PET-OMat-S+D3(BJ) (machine-learned potential) run on C13H12N2O2 (P-1, triclinic), under an applied pressure of 1 GPa finished: volume = 8.7 Å³/atom [observed: C13H12N2O2 (P-1) at ambient pressure: volume = 10.06 Å³/atom (298 K, diffraction)]
r2SCAN run on ZrTe (P-6m2), +1.2% uniaxial strain along [11-20] finished: volume = 24.4 Å³/atom [observed: unstrained ZrTe (P-6m2): volume = 23.63 Å³/atom (diffraction)]
AM05 run on Ti3Sn (Cmcm, orthorhombic), (001) biaxial strain, ε = -1.5% finished: volume = 16.9 Å³/atom
PET-OMat-S (machine-learned potential) run on In2TiF6 (C2/m, monoclinic) finished: volume = 19.2 Å³/atom
r2SCAN run on CaC4O4 (I41/amd) finished: volume = 13.6 Å³/atom
mBEEF run on Zr4MoN3 (P63/mmc) finished: volume = 13.8 Å³/atom
TM run on Li2ThBi2 (P-3m1, trigonal), under an applied pressure of 2 GPa finished: volume = 26.2 Å³/atom
r2SCAN run on TaNbBiO7F (Amm2, orthorhombic) finished: volume = 12.7 Å³/atom